We ran r2SCAN meta-GGA on CuNi2Co (P4/mmm) and found that its volume per atom is 10.9 Å³/atom.
We ran CHGNet 0.3.0 (machine-learned potential) on trigonal Al₃In₃NP₅ (P3m1) (+1% uniaxial strain parallel to [11̄00]) and found that its volume per atom is 21.6 Å³/atom.
We ran PET-OMat-S (machine-learned potential) on Li3LaAs2 (P-3m1) and found that its volume per atom is 19.3 Å³/atom.
We ran DFT (PBEsol) on tetragonal AsIn₂LiTe₂ (I4̄m2) and found that its volume per atom is 30.7 Å³/atom.
We ran DFT-LDA on half-Heusler RhSbTi (F4̄3m) and found that its volume per atom is 18.2 Å³/atom.
We ran HSE06 hybrid DFT on BaAgZn2Ga (Imm2) (at 4 GPa) and found that its volume per atom is 21.7 Å³/atom.
We ran N12 on tetragonal BiLiZr (P4/nmm) and found that its volume per atom is 23.3 Å³/atom.
When tetragonal BaLiNaO₄Sn (I4̄) is calculated with MACE-MPA-0+D3(BJ) (machine-learned potential), the volume per atom is 15.0 Å³/atom.
As measured, CO2 (Pa-3) at ambient pressure has a volume of 14.82 Å³/atom (150 K, diffraction). We ran r2SCAN+D3(BJ) on CO2 (Pa-3) (at 6 GPa) and found that its volume per atom is 10.9 Å³/atom.
We ran r2SCAN meta-GGA on orthorhombic Al₂TaTi (Cmmm) and found that its volume per atom is 16.3 Å³/atom.
We ran PET-OMat-S (machine-learned potential) on Al2B3N5 (I-4m2) (at 2.5 GPa) and found that its volume per atom is 7.6 Å³/atom.
We ran r2SCAN meta-GGA on monoclinic AuBr₂ClNa₄ (P2/m) and found that its volume per atom is 25.4 Å³/atom.